ZrFe5B2 (Immm), spins ferromagnetic | HISS | theoretical energy band gap 0.00 eV
Pb3Be3S2Se4 (Cm) | HSE06 | theoretical energy band gap 1.61 eV
zinc-blende cobalt mononitride, (110) in-plane biaxial strain of -1% | HSE06 | theoretical energy band gap 0.00 eV
AsHNaSc (P6_3mc), with the lattice vectors of NaAlAsH | DD-RSH-CAM | theoretical energy band gap 2.78 eV
TaFe2B (Cmcm) | LDA | theoretical energy band gap 0.00 eV
Hf3SSe3Te2 (Cm), (100) in-plane biaxial strain of +0.8% | HSE06+D3(BJ) | theoretical energy band gap 0.52 eV
Al3Ga4In3P4Sb6 (Cm), at 1.5 GPa | HSEsol | theoretical energy band gap 0.64 eV
ZrTiSe2Te2 (P3m1), at 4.5 GPa | r2SCAN+rVV10 | theoretical energy band gap 0.00 eV
Au2PbSn3Sr3 (P1), Cm ordering, 67% unlike pairs | HSEsol | theoretical energy band gap 0.00 eV
In2Ga3Al3Sb8 (P3m1) | r2SCANh | theoretical energy band gap 0.76 eV
Sc2As2Se3Te3 (Pm), at 4 GPa | GW (G0W0@HSE06) | theoretical energy band gap 0.51 eV
CuPtScSn (F-43m) | PBEsol | theoretical energy band gap 0.00 eV
BiO3Ti (Pm-3m) | HSE06 | theoretical energy band gap 0.00 eV
ScNbO4 (Cmmm), -1.6% uniaxial strain along [100] | evGW0@r2SCAN | theoretical energy band gap 3.94 eV [measured: unstrained ScNbO4 (monoclinic wolframite-type, P2/c): band gap = 4.8 eV (powder, UV-vis diffuse reflectance)]
Bi2Mn6Ni (P-62m), (10-10) in-plane biaxial strain of -3% | PBEsol+DMFT | theoretical energy band gap 0.00 eV
Ca3Cu2O5 (Immm), +1% biaxial strain in the (010) plane | PBEsol+DMFT | theoretical energy band gap 0.51 eV
Ge4NiPd5 (Pm), uniaxial ε_[100] = +1.5%, ε⊥ = 0 | HSE12s | theoretical energy band gap 0.00 eV
AlLa2O6Ru (R-3) | LDA | theoretical energy band gap 0.00 eV
AlCl3 (R-3) | rev-vdW-DF2 | theoretical energy band gap 5.30 eV
Cs2CdSnTeSe3 (P21) | r2SCANh | theoretical energy band gap 2.59 eV
Ca2IrNbO6 (Fm-3m) | r2SCAN | theoretical energy band gap 1.90 eV
tin(IV) sulfide, nanosheet, +2.4% in-plane biaxial strain | GLLB-SC | theoretical energy band gap 3.01 eV
IGZO (R3m) | AM05 | theoretical energy band gap 1.20 eV [measured: InGaZnO4 (R-3m): band gap = 3.5 eV (single crystal)]
CuNa5O2Te (P4/mmm), shear strain of +2.4% between the [100] and [001] directions | rev-vdW-DF2 | theoretical energy band gap 1.44 eV